Simulation summary

Compound & Symmetry & Functional & Cell volume per atom [Å³/atom] & experimental value \\
\hline
MgZn2S3 & R3m & PET-OMat-S+D3(BJ) (machine-learned potential) & 20.4 & - \\
SbSn & P6$_{3}$/mmc & DFT (PBE) & 30.0 & SbSn (Fm-3m): volume = 28.79 Å³/atom (diffraction) \\